Simulation summary

Compound, Space group, Case, Functional, Remark, Result, expt.
VCoSi, No. 216, -, PBEsol, doubtful, ε_s 42.4, -
cubic indium mononitride, -, -, PBEsol, without LO-TO splitting, highest Γ-point phonon frequency 451 cm⁻¹, "InN (F-43m): highest zone-centre phonon = 457 cm⁻¹ (film, Raman scattering)"
HfMo3N4, No. 65, -, vdW-DF-C09, without LO-TO splitting, highest Γ-point phonon frequency 583 cm⁻¹, -
RbLuAsI, No. 160, at 2 GPa, MACE-MPA-0 (machine-learned potential), -, average volume per atom 32.3 Å^3/atom, -
Zr2Si3C3Sn2, No. 156, -, LDA, -, density of states within about 0.2 eV of the Fermi energy 0.528 states/eV per atom, -
Ag3Cu3Sn2, No. 38, -, PBEsol, -, average volume per atom 16.2 Å^3/atom, -
Ti3ReS7Te, P3m1, on the lattice of Mo3ReS7Te, rVV10, -, calculated energy gap 0.00 eV, -
WHfSe4, -, freestanding sheet, PBEsol, -, E_vac − E_F 5.59 eV, -